First-principles data

r2SCAN+rVV10 run on ZrTe2 (zirconium ditelluride) (R-3m) finished: D(E) averaged from about 0.2 eV below to about 0.2 eV above EF = 0.215 states/eV per atom, mean magnitude of the group velocity on the Fermi surface = 4.265 10⁵ m/s
DFT (LDA) run on Al3CuGe2Mg3 (P-62m) finished: D(E) averaged from about 0.2 eV below to about 0.2 eV above EF = 0.305 states/eV per atom
optB86b-vdW run on LaYRu2Si2 (P4mm) finished: D(E) averaged from about 0.2 eV below to about 0.2 eV above EF = 0.747 states/eV per atom
hybrid DFT (HSE06) run on Al3MoTi4 (P4/mmm) finished: D(E) averaged from about 0.2 eV below to about 0.2 eV above EF = 0.415 states/eV per atom
DFT (r2SCAN) run on CNVW3 (Imm2), +3% biaxial strain in the (010) plane finished: D(E) averaged from about 0.2 eV below to about 0.2 eV above EF = 0.402 states/eV per atom, E_strained − E_unstrained = 45.44 meV/atom, mean in-plane stress σ∥ (positive = tensile) = 19.29 GPa
DFT (PBEsol) run on GaTiZr4 (P4/mmm) finished: D(E) averaged from about 0.2 eV below to about 0.2 eV above EF = 1.093 states/eV per atom, Hill-averaged shear modulus GH = 34.13 GPa, Young's modulus (Voigt–Reuss–Hill average) = 92.47 GPa, elastic constant C11 = 158.6 GPa, elastic constant C12 = 61.69 GPa, elastic constant C13 = 94.73 GPa
DFT (r2SCAN) run on WTi2Ru5 (Fmm2) finished: D(E) averaged from about 0.2 eV below to about 0.2 eV above EF = 0.950 states/eV per atom
rMS-RPBEl run on TaCuAl (P4/nmm) finished: D(E) averaged from about 0.2 eV below to about 0.2 eV above EF = 0.513 states/eV per atom
SCAN run on W3Rh (Pm-3m) finished: D(E) averaged from about 0.2 eV below to about 0.2 eV above EF = 0.884 states/eV per atom, mean magnitude of the group velocity on the Fermi surface = 6.199 10⁵ m/s
DFT (PBEsol) run on Ti3MoIr2 (Cmmm), +1% biaxial strain in the (001) plane, other dimensions held finished: D(E) averaged from about 0.2 eV below to about 0.2 eV above EF = 0.428 states/eV per atom, E_strained − E_unstrained = 4.729 meV/atom, mean in-plane stress σ∥ (positive = tensile) = 5.124 GPa
optB88-vdW run on ordered Zr0.5Ti0.5MoN2 (Pmmm) finished: D(E) averaged from about 0.2 eV below to about 0.2 eV above EF = 0.609 states/eV per atom
DFT (PBEsol) run on PtSe2 (platinum diselenide) (Pnnm) finished: D(E) averaged from about 0.2 eV below to about 0.2 eV above EF = 0.520 states/eV per atom, free-carrier plasma energy averaged over all directions = 3.148 eV, product of resistivity and electron mean free path, averaged over directions = 22.49 10⁻¹⁶ Ω m² [observed: PtSe2 (P-3m1): plasma energy = 1.09 eV (in the basal plane, at 10 K, from infrared reflectivity, on a single crystal)]
DFT (PBEsol) run on N3Sc2Zr (Immm) finished: D(E) averaged from about 0.2 eV below to about 0.2 eV above EF = 0.186 states/eV per atom, Hill-averaged shear modulus GH = 175.8 GPa, Young's modulus (Voigt–Reuss–Hill average) = 421.5 GPa, Voigt-Reuss-Hill Poisson ratio ν_VRH = 0.199, longitudinal sound speed in the polycrystalline material = 9.264 km/s, polycrystalline transverse sound velocity = 5.679 km/s
LAK run on Hf2Mo (Cmcm), +1% uniaxial strain along [010] finished: D(E) averaged from about 0.2 eV below to about 0.2 eV above EF = 1.043 states/eV per atom
DFT (r2SCAN) run on cubic Laves phase Ni2Sc finished: D(E) averaged from about 0.2 eV below to about 0.2 eV above EF = 0.685 states/eV per atom, free-carrier plasma energy averaged over all directions = 3.444 eV, product of resistivity and electron mean free path, averaged over directions = 13.95 10⁻¹⁶ Ω m²
hybrid DFT (HSE06) run on Pd2Ta (Immm), -2.25% biaxial strain in the (100) plane finished: D(E) averaged from about 0.2 eV below to about 0.2 eV above EF = 0.439 states/eV per atom, mean magnitude of the group velocity on the Fermi surface = 5.162 10⁵ m/s, E_strained − E_unstrained = 8.447 meV/atom, mean in-plane stress σ∥ (positive = tensile) = -2.643 GPa
OFR2 run on AlCaNi3Zn (P2/m) finished: D(E) averaged from about 0.2 eV below to about 0.2 eV above EF = 0.555 states/eV per atom
r2SCAN+SOC run on Ru3Ti (Pm-3m) finished: D(E) averaged from about 0.2 eV below to about 0.2 eV above EF = 1.099 states/eV per atom
DFT (r2SCAN) run on C2PtSc (P4/nmm) finished: D(E) averaged from about 0.2 eV below to about 0.2 eV above EF = 0.268 states/eV per atom
LDA (VWN) run on MnFe2Pd3 (P4/mmm), on the lattice of MnFe2Co3 finished: D(E) averaged from about 0.2 eV below to about 0.2 eV above EF = 1.432 states/eV per atom, DOS spin polarization near EF = -48.75 %, highest spin moment of any atom = 3.132 μ_B
SCAN+rVV10 run on InMg4Pd3 (P4/mmm), on the lattice of Mg4Ag3In finished: D(E) averaged from about 0.2 eV below to about 0.2 eV above EF = 0.351 states/eV per atom
hybrid DFT (HSE06) run on GaHf2Li (Fm-3m), on the lattice of Hf2CuGa finished: D(E) averaged from about 0.2 eV below to about 0.2 eV above EF = 0.389 states/eV per atom, mean magnitude of the group velocity on the Fermi surface = 4.276 10⁵ m/s
DFT (r2SCAN) run on Nb3Ta4 (R-3m) finished: D(E) averaged from about 0.2 eV below to about 0.2 eV above EF = 1.311 states/eV per atom
vdW-DF3-opt2 run on VRh2Pt (Ama2) finished: D(E) averaged from about 0.2 eV below to about 0.2 eV above EF = 0.785 states/eV per atom
vdW-DF2 run on Ca2Pt3Si (R-3m) finished: D(E) averaged from about 0.2 eV below to about 0.2 eV above EF = 0.451 states/eV per atom
hybrid DFT (HSE06) run on CuPbSr2Te4 (P2/m) finished: D(E) averaged from about 0.2 eV below to about 0.2 eV above EF = 0.508 states/eV per atom
DFT (r2SCAN) run on LaPdRhY (Amm2), on the lattice of LaYRhNi finished: D(E) averaged from about 0.2 eV below to about 0.2 eV above EF = 0.550 states/eV per atom, mean magnitude of the group velocity on the Fermi surface = 4.963 10⁵ m/s, free-carrier plasma energy averaged over all directions = 4.385 eV, product of resistivity and electron mean free path, averaged over directions = 14.40 10⁻¹⁶ Ω m²
r2SCAN+rVV10 run on Co4NiPt3 (C222) finished: D(E) averaged from about 0.2 eV below to about 0.2 eV above EF = 0.712 states/eV per atom, DOS spin polarization near EF = -59.59 %, highest spin moment of any atom = 2.105 μ_B
hybrid DFT (HSE06) run on BGaTa2 (P63/mmc) finished: D(E) averaged from about 0.2 eV below to about 0.2 eV above EF = 0.193 states/eV per atom
MS-PBEl run on Ga2PTi6 (P-62m) finished: D(E) averaged from about 0.2 eV below to about 0.2 eV above EF = 0.764 states/eV per atom
hybrid DFT (HSE06) run on GePbSi2Sn4 (Cm), +3% biaxial strain in the (001) plane finished: D(E) averaged from about 0.2 eV below to about 0.2 eV above EF = 0.045 states/eV per atom, E_strained − E_unstrained = 14.43 meV/atom, mean in-plane stress σ∥ (positive = tensile) = 2.529 GPa
HSEsol run on Au2Ga3Y (P6/mmm), on the lattice of YRh2Ga3 finished: D(E) averaged from about 0.2 eV below to about 0.2 eV above EF = 0.233 states/eV per atom